[r²SCAN] Gd5Y3O12 in I212121 (remark: without scattering by spins): lattice thermal conductivity along the a axis at 300 K from the Boltzmann transport equation with r2SCAN = 9.87 W m⁻¹ K⁻¹, phonon thermal conductivity along b at 300 K from r²SCAN Boltzmann transport calculations = 9.88 W m⁻¹ K⁻¹, c-axis κ_lat at 300 K from first-principles Boltzmann transport (r²SCAN) = 9.54 W m⁻¹ K⁻¹, isotope-pure κph at T = 300 K, averaged over directions (BTE, r2SCAN) = 9.82 W m⁻¹ K⁻¹, LTC in the direction of easiest heat flow at 300 K from the phonon Boltzmann equation at the r2SCAN level = 9.88 W m⁻¹ K⁻¹
[r²SCAN] MgCo2O4 in R3m (remark: without scattering by electrons or spins): lattice thermal conductivity along the a axis at 300 K from the Boltzmann transport equation with r2SCAN = 29.95 W m⁻¹ K⁻¹, phonon thermal conductivity along b at 300 K from r²SCAN Boltzmann transport calculations = 29.95 W m⁻¹ K⁻¹, c-axis κ_lat at 300 K from first-principles Boltzmann transport (r²SCAN) = 27.49 W m⁻¹ K⁻¹, isotope-pure κph at T = 300 K, averaged over directions (BTE, r2SCAN) = 29.32 W m⁻¹ K⁻¹, LTC in the direction of easiest heat flow at 300 K from the phonon Boltzmann equation at the r2SCAN level = 29.95 W m⁻¹ K⁻¹
[r²SCAN] K6NaGeVO8 in P21: lattice thermal conductivity along the a axis at 300 K from the Boltzmann transport equation with r2SCAN = 0.72 W m⁻¹ K⁻¹, phonon thermal conductivity along b at 300 K from r²SCAN Boltzmann transport calculations = 0.85 W m⁻¹ K⁻¹, c-axis κ_lat at 300 K from first-principles Boltzmann transport (r²SCAN) = 0.70 W m⁻¹ K⁻¹, Λ50 at 300 K (phonon BTE, r2SCAN) = 9.7 nm, isotope-pure κph at T = 300 K, averaged over directions (BTE, r2SCAN) = 0.77 W m⁻¹ K⁻¹, 4ph scattering rate Γ_4ph normalised by the total rate for heat-carrying modes at 300 K (BTE with r2SCAN force constants) = 22.5 %
[r²SCAN] wurtzite-stannite Cu2ZnGeS4 in Pmn21: lattice thermal conductivity along the a axis at 300 K from the Boltzmann transport equation with r2SCAN = 8.99 W m⁻¹ K⁻¹, phonon thermal conductivity along b at 300 K from r²SCAN Boltzmann transport calculations = 7.64 W m⁻¹ K⁻¹, c-axis κ_lat at 300 K from first-principles Boltzmann transport (r²SCAN) = 9.33 W m⁻¹ K⁻¹, Λ50 at 300 K (phonon BTE, r2SCAN) = 179.5 nm, isotope-pure κph at T = 300 K, averaged over directions (BTE, r2SCAN) = 8.74 W m⁻¹ K⁻¹, 4ph scattering rate Γ_4ph normalised by the total rate for heat-carrying modes at 300 K (BTE with r2SCAN force constants) = 13.1 %
[r²SCAN] ZrSnO4 in Pca21: lattice thermal conductivity along the a axis at 300 K from the Boltzmann transport equation with r2SCAN = 7.74 W m⁻¹ K⁻¹, phonon thermal conductivity along b at 300 K from r²SCAN Boltzmann transport calculations = 10.05 W m⁻¹ K⁻¹, c-axis κ_lat at 300 K from first-principles Boltzmann transport (r²SCAN) = 10.25 W m⁻¹ K⁻¹, Λ50 at 300 K (phonon BTE, r2SCAN) = 47.6 nm, isotope-pure κph at T = 300 K, averaged over directions (BTE, r2SCAN) = 9.51 W m⁻¹ K⁻¹, 4ph scattering rate Γ_4ph normalised by the total rate for heat-carrying modes at 300 K (BTE with r2SCAN force constants) = 2.8 %
[r²SCAN] tetragonal GeO2: lattice thermal conductivity along the a axis at 300 K from the Boltzmann transport equation with r2SCAN = 39.02 W m⁻¹ K⁻¹, phonon thermal conductivity along b at 300 K from r²SCAN Boltzmann transport calculations = 39.02 W m⁻¹ K⁻¹, c-axis κ_lat at 300 K from first-principles Boltzmann transport (r²SCAN) = 62.30 W m⁻¹ K⁻¹, Λ50 at 300 K (phonon BTE, r2SCAN) = 62.0 nm, isotope-pure κph at T = 300 K, averaged over directions (BTE, r2SCAN) = 49.36 W m⁻¹ K⁻¹, 4ph scattering rate Γ_4ph normalised by the total rate for heat-carrying modes at 300 K (BTE with r2SCAN force constants) = 2.4 % [measured: GeO2 (P42/mnm): thermal conductivity 52.9 W/(m K) (film, 1100 nm, along c, 300 K, time-domain thermoreflectance)]
[r2SCAN+rVV10] Au2SbAsTe2 in P21: lattice thermal conductivity along the a axis at 300 K from the Boltzmann transport equation with r2SCAN = 3.32 W m⁻¹ K⁻¹, phonon thermal conductivity along b at 300 K from r²SCAN Boltzmann transport calculations = 4.51 W m⁻¹ K⁻¹, c-axis κ_lat at 300 K from first-principles Boltzmann transport (r²SCAN) = 0.51 W m⁻¹ K⁻¹, Λ50 at 300 K (phonon BTE, r2SCAN) = 39.5 nm, isotope-pure κph at T = 300 K, averaged over directions (BTE, r2SCAN) = 2.80 W m⁻¹ K⁻¹, 4ph scattering rate Γ_4ph normalised by the total rate for heat-carrying modes at 300 K (BTE with r2SCAN force constants) = 13.0 %
[r²SCAN] CuBeGaSe3 in Cm: lattice thermal conductivity along the a axis at 300 K from the Boltzmann transport equation with r2SCAN = 10.25 W m⁻¹ K⁻¹, phonon thermal conductivity along b at 300 K from r²SCAN Boltzmann transport calculations = 12.21 W m⁻¹ K⁻¹, c-axis κ_lat at 300 K from first-principles Boltzmann transport (r²SCAN) = 9.32 W m⁻¹ K⁻¹, Λ50 at 300 K (phonon BTE, r2SCAN) = 156.9 nm, isotope-pure κph at T = 300 K, averaged over directions (BTE, r2SCAN) = 10.88 W m⁻¹ K⁻¹, 4ph scattering rate Γ_4ph normalised by the total rate for heat-carrying modes at 300 K (BTE with r2SCAN force constants) = 11.4 %